First-principles data

Ta2Nb2MoP5 [No. 187], -2.25% [11-20] uniaxial strain by PBEsol -> volume 15.1 Å^3/atom
CaCuAsF [No. 129], +1% [100] uniaxial strain by HSE06 -> volume 16.7 Å^3/atom
Hg4SnS4Te [No. 160] by rev-vdW-DF2 -> volume 23.7 Å^3/atom
Hf3ZrSb4O2 [No. 38] by r2SCAN -> volume 33.1 Å^3/atom
Ga5Te6 [C2/m] by r2SCAN -> volume 26.3 Å^3/atom
triclinic copper(II) tungstate, (001)-plane biaxial strain: +1.2% by PET-OMat-S (machine-learned potential) -> volume 12.0 Å^3/atom [lab value: unstrained CuWO4 (P-1): volume = 11.02 Å³/atom (diffraction)]
Al2Ti2O7 [C2/c], at 3 GPa by PET-MAD-S 1.6 (machine-learned potential) -> volume 11.5 Å^3/atom
Co5Al [No. 38], in the ferromagnetic phase by PBEsol -> volume 10.8 Å^3/atom
C2N4O4Se3 [No. 15] by HSE06+D3 -> volume 17.0 Å^3/atom
Hf4MoSi3 [No. 140], (110)-plane biaxial strain: +1.6% by r2SCAN -> volume 17.6 Å^3/atom
TiCoPtAl [Pmma], +0.75% uniaxial strain along [010] by SevenNet-0 (machine-learned potential) -> volume 14.1 Å^3/atom
Rb2SrCdP2 [P-4m2] by vdW-DF3-opt2 -> volume 30.8 Å^3/atom